DFT results

orthorhombic ScNiSi3 (space group Cmmm, No. 65), neutral Sc_i center, supercell of 50 atoms
functional: DFT (r2SCAN)
density of states within about 0.4 eV of the Fermi energy: 0.222 states/eV per atom

L12 NbRh3, (311) facet, 5.8 Å thick
functional: DFT-PBEsol
surface energy: 3.11 J m⁻²

MnS2 (manganese disulfide), Fe_Mn center in a sheet, 25% Fe doping
functional: PBEsol+SOC
vacuum work function: 5.81 eV

chalcopyrite-type CuPN2, Ru_Cu center, 25% Ru doping
functional: LDA+U
remark: doubtful: the moment doesn't fit the electron count, so bands are partly filled on this k-mesh
M_tot per cell: 0.656 μ_B
largest atomic spin magnetic moment: 0.366 μ_B

orthorhombic Sr2Ag4GaSn3 (space group C222, No. 21)
functional: DFT-PBEsol
density of states within about 0.4 eV of the Fermi energy: 0.457 states/eV per atom

Ca5Pd2 (space group C2/c), (001) surface, 11.3 Å film
functional: r2SCAN+D3(BJ)-ATM
surface energy: 0.85 J m⁻²

orthorhombic La2Zn3GaGe4 (space group C222, No. 21)
functional: GAM
density of states within about 0.4 eV of the Fermi energy: 0.453 states/eV per atom

Ti3Zn2Ga (space group C2/m), Cd substituting for Ga, 1 in 6
functional: BEEF-vdW
remark: doubtful: it includes the strain energy of another functional's geometry
ΔE_sub: 1.35 eV

Mg5ZnGa4 (space group P4/mmm)
functional: r2SCAN+SOC
density of states within about 0.2 eV of the Fermi energy: 0.310 states/eV per atom

trigonal NaBa3Ru2O9 (space group P-3m1, No. 164)
functional: DFT (r2SCAN)
density of states within about 0.4 eV of the Fermi energy: 0.626 states/eV per atom

tetragonal Ta8Cr (space group I4/mmm, No. 139), (110) facet, 13.8 Å thick
functional: hybrid DFT (HSE06)
density of states within about 0.2 eV of the Fermi energy: 1.008 states/eV per atom

rhombohedral GaAl4N2As3 (space group R3m, No. 160), (11-20) facet, 5.5 Å thick
functional: DFT (r2SCAN)
remark: doubtful: the cells may differ in a second way, such as a distortion that only some of them made, so their differences needn't come from the stated change
calculated energy gap: 0.88 eV

Au6Ag5Cu (space group Immm)
functional: hybrid DFT (HSE06)
calculated energy gap: 0.00 eV

Al3In2P2Sb3 (space group Imm2)
functional: DFT (LDA)
remark: doubtful: it includes the strain energy of another functional's geometry
formation energy: -0.22 eV/atom

cubic Mg7In (space group Fm-3m, No. 225), Ga_In center, 1 out of 8
functional: DFT-PBEsol
ΔE_sub: 0.12 eV

tetragonal Au5Ag (space group P4/mmm, No. 123), neutral V_Ag center, supercell of 24 atoms
functional: MS-B86bl
density of states within about 0.4 eV of the Fermi energy: 0.307 states/eV per atom

cubic WMo3 (space group Fm-3m, No. 225), Fe_Mo center (next to 4 Mo and 4 W), 4.17% Fe doping
functional: DFT-PBEsol
remark: doubtful: the moment doesn't fit the electron count, so bands are partly filled on this k-mesh
calculated gap between the highest occupied and lowest unoccupied levels: 0.000 eV

trigonal CrTiHfN3 (space group P3m1, No. 156), (11-20) facet, 6.1 Å thick
functional: hybrid DFT (HSE06)
remark: not the ground state; doubtful: the cells may be in different spin or electronic states, so their differences needn't come from the stated change
density of states within about 0.2 eV of the Fermi energy: 0.188 states/eV per atom
spin polarization near E_F: -8.99 %

tetragonal Cs2ThI4Br2 (space group I4/mmm, No. 139)
functional: hybrid DFT (HSE06)
remark: doubtful: the cell and its end members may not have kept one structure
mixing energy relative to Cs2ThI6 and Cs2ThBr6 in the Fm-3m structure: 0.903 meV atom⁻¹

tetragonal Sr3Ta2O7 (space group I4/mmm, No. 139), substitutional vanadium on the Ta site, 1 out of 4
functional: DFT (r2SCAN)
density of states within about 0.4 eV of the Fermi energy: 0.148 states/eV per atom
spin polarization near E_F: -18.26 %
M_tot per cell: 2.782 μ_B
largest atomic spin magnetic moment: 2.018 μ_B

orthorhombic Na3H2I (space group Immm, No. 71)
functional: rSCAN
remark: doubtful: it includes the strain energy of another functional's geometry
formation energy: -0.69 eV/atom

orthorhombic MgInBr3 (space group Pnma, No. 62)
functional: DFT (r2SCAN)
lattice parameter a: 9.605 angstrom
lattice parameter b: 3.949 angstrom
c lattice constant: 15.47 angstrom
lab value: a = 9.44, b = 3.954, c = 15.374 Å (diffraction, on the paper's own axes)

rhombohedral KSnF3 (potassium trifluorostannate(II)) (space group R-3, No. 148), (10-11) facet, 5.3 Å thick
functional: DFT (r2SCAN)
electron affinity: 1.22 eV

CaSnTeO6 (space group P312), (11-20) surface, 5.3 Å film
functional: r2SCAN+D3(BJ)-ATM
IP: 7.27 eV

tetragonal ScHf5Si4 (space group P4/m, No. 83), neutral V_Si center, supercell of 40 atoms
functional: DFT-PBEsol
density of states within about 0.4 eV of the Fermi energy: 0.761 states/eV per atom

tetragonal Hf5Te4 (space group I4/m, No. 87), Na_Hf center (12-fold site), 1 out of 15
functional: hybrid DFT (HSE06)
density of states within about 0.4 eV of the Fermi energy: 0.431 states/eV per atom

TaMo2Se2Te4 (space group P3m1), neutral Mo-on-Ta antisite, 36-atom cell, from the pure elements
functional: hybrid DFT (HSE06)
remark: doubtful: it includes the strain energy of another functional's geometry
energy of formation: 0.74 eV

β-cobalt
functional: DFT-PBEsol
density of states within about 0.4 eV of the Fermi energy: 1.132 states/eV per atom
spin polarization near E_F: -61.34 %
largest atomic spin magnetic moment: 1.656 μ_B
lab value: Co (cubic close-packed (fcc), nanocrystalline, Fm-3m): ordered moment 1.8 μB (film, 21.6 nm, for Co, 300 K, SQUID magnetometry)

ZnCdO4 (space group P21/c)
functional: MACE-MPA-0 (machine-learned potential)
compression modulus: 126 GPa

1T-PtS2 (space group P-3m1), Bi substituting for S, 1 in 18
functional: BEEF-vdW
remark: doubtful
M_tot per cell: 0.407 μ_B
largest atomic spin magnetic moment: 0.052 μ_B

tetragonal MoMn2Ga (space group P4/mmm, No. 123), (110) facet, 4.2 Å thick
functional: DFT (r2SCAN)
remark: doubtful
density of states within about 0.2 eV of the Fermi energy: 0.654 states/eV per atom
spin polarization near E_F: -17.14 %
largest atomic spin magnetic moment: 3.672 μ_B

orthorhombic ZrCuAgSi2 (space group F222, No. 22)
functional: PET-OMAD-S (machine-learned potential)
mixing energy relative to ZrCu2Si2 and ZrAg2Si2 in the I4/mmm structure: 31.49 meV atom⁻¹